Computed values

HSE06@PBE predicts that CaPbF4 (space group P4/nmm) has a calculated bandgap energy of 5.27 eV.
GW (G0W0 from PBE) predicts that Mo2S3Se (space group P3m1) (remark: doubtful) has a calculated bandgap energy of 1.13 eV. Experimentally, Mo2S3Se (alloy, P63/mmc) has an optical gap of 1.79 eV (1 layer, photoluminescence).
DFT (PBE) predicts that Li2TaNbO6 (space group R3) has a calculated bandgap energy of 3.60 eV.
DFT (r2SCAN) gives MnRhNiSn (space group F-43m) (P = 20 GPa) a calculated bandgap energy of 0.00 eV.